Task: estimate the MS-B86bl result for Ag8Si in I4/mmm (remark: doubtful: the k-mesh, or the interpolation on it, may be too coarse).
Answer: density of states within about 0.2 eV of the Fermi level 0.250 states/eV per atom

Q: What does rev-vdW-DF2 give for NbSn2S6 in C2/m (-1.5% uniaxial strain along [001])?
A: The density of states within about 0.2 eV of the Fermi level is 0.239 states/eV per atom, the energy relative to the unstrained cell is 0.679 meV/atom and the uniaxial stress, positive in tension is -0.561 GPa.

Task: estimate the DFT (PBEsol) result for In2Ga3As2Bi3 in Imm2 (-1.5% (001) biaxial strain).
Answer: density of states within about 0.2 eV of the Fermi level 0.123 states/eV per atom, energy relative to the unstrained cell 2.965 meV/atom and mean in-plane stress, positive in tension -0.987 GPa

Task: estimate the TPSS result for Ag7Ga in Fmmm.
Answer: density of states within about 0.2 eV of the Fermi level 0.281 states/eV per atom

Q: What does hybrid DFT (HSE06) give for TaCu2In in P4/mmm?
A: The density of states within about 0.2 eV of the Fermi level is 0.335 states/eV per atom and the mean Fermi velocity is 8.697 10⁵ m/s.

Task: estimate the rMS-RPBEl result for Zr5Rh4Co in P4/mmm.
Answer: density of states within about 0.2 eV of the Fermi level 0.967 states/eV per atom

Q: What does DFT (PBEsol) give for Ti2Fe2Rh2ZnAl in P-4m2?
A: The density of states within about 0.2 eV of the Fermi level is 0.898 states/eV per atom, the spin polarisation near the Fermi level is -23.77 %, the shear modulus (Hill average) is 95.70 GPa, the Young's modulus (Hill average) is 249.0 GPa, the elastic constant C11 is 340.5 GPa and the elastic constant C12 is 129.9 GPa.

Task: estimate the DFT (LDA) result for BaMgCu in P4/nmm (+2% biaxial strain in the (001) plane, other dimensions held).
Answer: density of states within about 0.2 eV of the Fermi level 0.771 states/eV per atom

Q: What does DFT (r2SCAN) give for TiCoCu in I4mm (at a pressure of 2.5 GPa)?
A: The density of states within about 0.2 eV of the Fermi level is 0.609 states/eV per atom, the mean Fermi velocity is 2.680 10⁵ m/s, the spin polarisation near the Fermi level is -45.67 % and the largest spin moment on one atom is 1.235 μB.

Task: estimate the DFT (LDA) result for MgPd5Sn in P4/mmm.
Answer: density of states within about 0.2 eV of the Fermi level 0.621 states/eV per atom

Q: What does LDA (VWN) give for Ca2Zr2N5 in P4/mmm (lattice fixed to that of Ba2Zr2N5)?
A: The density of states within about 0.2 eV of the Fermi level is 0.599 states/eV per atom.

Task: estimate the AM05 result for VNb2CN2 in P-3m1 (lattice fixed to that of TaNb2CN2).
Answer: density of states within about 0.2 eV of the Fermi level 0.678 states/eV per atom, spin polarisation near the Fermi level 31.64 % and largest spin moment on one atom 1.164 μB

Task: estimate the DFT (PBEsol) result for AgCu3Bi3 in I4mm.
Answer: density of states within about 0.2 eV of the Fermi level 0.409 states/eV per atom

Task: estimate the r2SCAN+rVV10 result for VPt3 in P6_3/mmc (FM state).
Answer: density of states within about 0.2 eV of the Fermi level 0.867 states/eV per atom, spin polarisation near the Fermi level 49.74 % and largest spin moment on one atom 1.192 μB
Experiment gives VPt3 (phase not stated) an ordered moment of 1 μB (for V, 1.7 K, atomically ordered).

Task: estimate the DFT (PBEsol) result for Sc4SSe5 in C2/m (uniaxial strain ∥ [100]: +1.6%).
Answer: density of states within about 0.2 eV of the Fermi level 0.160 states/eV per atom, energy relative to the unstrained cell 1.664 meV/atom and uniaxial stress, positive in tension 1.564 GPa

Task: estimate the hybrid DFT (HSE06) result for CuSbTe2 in Cmmm.
Answer: density of states within about 0.2 eV of the Fermi level 0.268 states/eV per atom

Task: estimate the optPBE-vdW result for CrPt6Sb in P4/mmm.
Answer: density of states within about 0.2 eV of the Fermi level 1.032 states/eV per atom, spin polarisation near the Fermi level 54.72 % and largest spin moment on one atom 2.929 μB

Task: estimate the MS-PBEl result for Y3PdMg2 in P4/mmm.
Answer: density of states within about 0.2 eV of the Fermi level 0.850 states/eV per atom

Task: estimate the rSCAN result for Ti4MoRu3 in P4/mmm.
Answer: density of states within about 0.2 eV of the Fermi level 0.579 states/eV per atom

Task: estimate the DFT (r2SCAN) result for IrCu4Ag4 in I4/mmm.
Answer: density of states within about 0.2 eV of the Fermi level 0.369 states/eV per atom

Q: What does r2SCAN+rVV10 give for WRu5Si4 in P4/mmm (remark: doubtful)?
A: The density of states within about 0.2 eV of the Fermi level is 0.219 states/eV per atom.

Q: What does SOGGA give for Sc2MnCdC in P4/mmm (remark: not the ground state; doubtful)?
A: The density of states within about 0.2 eV of the Fermi level is 0.694 states/eV per atom.

Q: What does TPSS give for CsKBi3 in Fmmm?
A: The density of states within about 0.2 eV of the Fermi level is 0.259 states/eV per atom.

Q: What does hybrid DFT (HSE06) give for Hg7Cu in Cmmm?
A: The density of states within about 0.2 eV of the Fermi level is 0.266 states/eV per atom.

Q: What does DFT (PBEsol) give for NiPt in Amm2 (uniaxial strain ∥ [001]: -0.5%)?
A: The density of states within about 0.2 eV of the Fermi level is 1.654 states/eV per atom, the spin polarisation near the Fermi level is -62.28 %, the largest spin moment on one atom is 0.787 μB, the energy relative to the unstrained cell is 0.211 meV/atom and the uniaxial stress, positive in tension is -1.137 GPa.
Experimentally, unstrained Ni0.5Pt0.5 (alloy, Fm-3m) has an ordered moment of 0.28 μB (for Ni, magnetic diffuse neutron scattering).

Task: estimate the TASK result for RaN2 in C2/c (-1.5% biaxial strain in the (010) plane).
Answer: density of states within about 0.2 eV of the Fermi level 0.592 states/eV per atom

Q: What does DFT (r2SCAN) give for HgSnAs in C2?
A: The density of states within about 0.2 eV of the Fermi level is 0.358 states/eV per atom.

Task: estimate the TM result for Ba2SrRuSe6 in R-3.
Answer: density of states within about 0.2 eV of the Fermi level 0.649 states/eV per atom, spin polarisation near the Fermi level -1.72 % and largest spin moment on one atom 1.344 μB

Q: What does DFT (PBEsol) give for La2Rh4FeBi3 in P-4m2 (remark: not the ground state)?
A: The density of states within about 0.2 eV of the Fermi level is 0.686 states/eV per atom, the spin polarisation near the Fermi level is -15.93 %, the shear modulus (Hill average) is 31.48 GPa, the Young's modulus (Hill average) is 86.76 GPa, the elastic constant C11 is 155.7 GPa and the elastic constant C12 is 81.05 GPa.

Task: estimate the r2SCAN+rVV10 result for TiCu2 in Cmcm (+1.5% uniaxial strain along [001]).
Answer: density of states within about 0.2 eV of the Fermi level 0.531 states/eV per atom

Task: estimate the TM result for Ti2RhAl5 in C2/m.
Answer: density of states within about 0.2 eV of the Fermi level 0.564 states/eV per atom

Q: What does optB88-vdW+SOC give for CeAl in Cmcm?
A: The density of states within about 0.2 eV of the Fermi level is 2.313 states/eV per atom.